Computed values

| Formula | Symmetry | lab value | Functional | Cell volume per atom [Å³ per atom] |
|---|---|---|---|---|
| Ba2PCl | R-3m | volume 35.15 Å³/atom (diffraction) | r2SCAN+rVV10 | 34.8 |
| VMn2CoSb2 | P-4m2 | - | r2SCAN meta-GGA | 17.8 |
| LiBaPdGe | P21/m | - | DFT (PBE) | 24.8 |
| CaThIr | Pnma | - | r2SCAN+rVV10 | 26.4 |